DFT results

According to r²SCAN+D3(BJ), GaCl3 (space group P-1) has a ρ_calc of 2.526 g cm⁻³, a mean nearest-neighbor separation of 2.160 angstrom and a maximum distance from Ga to its first-shell neighbors of 2.304 angstrom. In experiments on it, the density is 2.47 g/cm³ (triclinic).

At the HSEsol level, CdI2-type zirconium(IV) telluride (+3% uniaxial strain along [11-20], other dimensions held) shows a calculated band gap E_g of 0.00 eV.

According to HISS+SOC, Pb3SnSeTe3 (space group P4/mmm) (+3% biaxial strain in the (001) plane) has a calculated band gap E_g of 0.34 eV.

According to HSE06, chalcopyrite magnesium silicon arsenide (+3% biaxial strain in the (001) plane, other dimensions held) has a calculated band gap E_g of 1.80 eV. Experimentally, unstrained MgSiAs2 (I-42d) has a band gap of 1.83 eV.

At the PET-MAD-S 1.6 (machine-learned potential) level, K2Na2Mg3ZnP4 (space group Fmm2) shows a formation energy of -0.72 eV/atom.

According to PBEsol, Ta2Fe3Mn (space group R-3m) (remark: doubtful) has an elastic stiffness coefficient c13 of 137.6 GPa, an elastic stiffness coefficient c33 of 356.8 GPa, an elastic stiffness coefficient c44 of 112.4 GPa, a maximum atom-resolved spin moment of 0.710 μ_B, a Poisson's ratio from the Hill-averaged bulk and shear moduli of 0.284 and a longitudinal sound velocity v_l (polycrystalline) of 5.486 km/s.

At the HSE06 level, beta1-Cu3Al (space group Fm-3m) (+1.5% uniaxial strain along [111], other dimensions held) shows a calculated band gap E_g of 0.00 eV.

According to PBEsol+DMFT, MgAg2TiSe4 (space group I-4) has a largest screened d-shell local moment in the paramagnetic phase of 0.045 μ_B and a highest instantaneous on-site magnetic moment of the d electrons of 1.493 μ_B.

At the r²SCAN+SOC level, Ga3SbN3As (space group P3m1) (on the lattice of Ga3AlN3As) shows a near-Fermi-level density of states (DOS, window half-width ≈ 0.2 eV) of 0.181 states/eV per atom.

According to AM05, Mg2AgGaTe4 (space group I-42m) has a G_VRH of 13.25 GPa, a Hill Young's modulus E_H of 35.69 GPa, an elastic stiffness coefficient c11 of 49.62 GPa, an elastic stiffness coefficient c12 of 34.61 GPa and an elastic stiffness coefficient c13 of 32.83 GPa.

At the RPA@r²SCAN level, TaNi2Si2 (space group I4/mmm) shows a formation energy of -0.42 eV/atom.

According to PET-OMAD-S+D3(BJ) (machine-learned potential), Mg2CdZnTe4 (space group Amm2) has a mean atomic volume of 30.9 A^3/atom.